PBE+D3(BJ) predicts that trigonal TiS2 [P-3m1, No. 164] (ε = +2.4% along [1-100], all other strain components zero) (remark: doubtful) has an average DOS within approximately ±0.2 eV of the Fermi level of 0.158 states/eV per atom. DFT (PBEsol) gives OsPt2 [Immm] an average DOS within approximately ±0.2 eV of the Fermi level of 1.363 states/eV per atom and a mean magnitude of the group velocity on the Fermi surface of 3.434 10⁵ m/s. DFT (PBEsol) predicts that orthorhombic TaMo [Cmmm, No. 65] (+3.6% [100]/[010] shear strain) has an average DOS within approximately ±0.2 eV of the Fermi level of 0.715 states/eV per atom and a mean magnitude of the group velocity on the Fermi surface of 6.581 10⁵ m/s. DFT (PBEsol) predicts that rocksalt CrN [Fm-3m, No. 225] (remark: not the ground state) has an average DOS within approximately ±0.2 eV of the Fermi level of 1.171 states/eV per atom, a mean magnitude of the group velocity on the Fermi surface of 2.484 10⁵ m/s, a degree of spin polarisation around E_F of 57.63 % and a highest spin magnetic moment among all atomic sites of 1.632 μ_B. Experiment gives CrN (Fm-3m) an ordered moment of 2.4 μB (for Cr, in the orthorhombic phase below the Néel point, by neutron diffraction). DFT (PBEsol) predicts that SrAu5 [P6/mmm] (remark: doubtful) has an average DOS within approximately ±0.2 eV of the Fermi level of 0.398 states/eV per atom. DFT (PBE) predicts that AlHg [P-6m2] has an average DOS within approximately ±0.2 eV of the Fermi level of 0.414 states/eV per atom and a mean magnitude of the group velocity on the Fermi surface of 12.85 10⁵ m/s. r2SCAN meta-GGA predicts that Fe5CoPtNi [P4/mmm] has an average DOS within approximately ±0.2 eV of the Fermi level of 0.810 states/eV per atom, a degree of spin polarisation around E_F of -64.31 % and a highest spin magnetic moment among all atomic sites of 3.013 μ_B. DFT-LDA gives orthorhombic Re3B [Cmcm, No. 63] an average DOS within approximately ±0.2 eV of the Fermi level of 0.570 states/eV per atom. PBE+D3(BJ) predicts that tetragonal In [I4/mmm, No. 139] has an average DOS within approximately ±0.2 eV of the Fermi level of 0.464 states/eV per atom and a mean magnitude of the group velocity on the Fermi surface of 14.35 10⁵ m/s. PBE+D3(BJ) gives hcp Zn an average DOS within approximately ±0.2 eV of the Fermi level of 0.193 states/eV per atom and a mean magnitude of the group velocity on the Fermi surface of 14.68 10⁵ m/s. WC gives TiMoRe2 [Fm-3m] an average DOS within approximately ±0.2 eV of the Fermi level of 0.400 states/eV per atom and a mean magnitude of the group velocity on the Fermi surface of 4.098 10⁵ m/s. r2SCAN+rVV10 gives TiTaMo [Imma] an average DOS within approximately ±0.2 eV of the Fermi level of 0.833 states/eV per atom.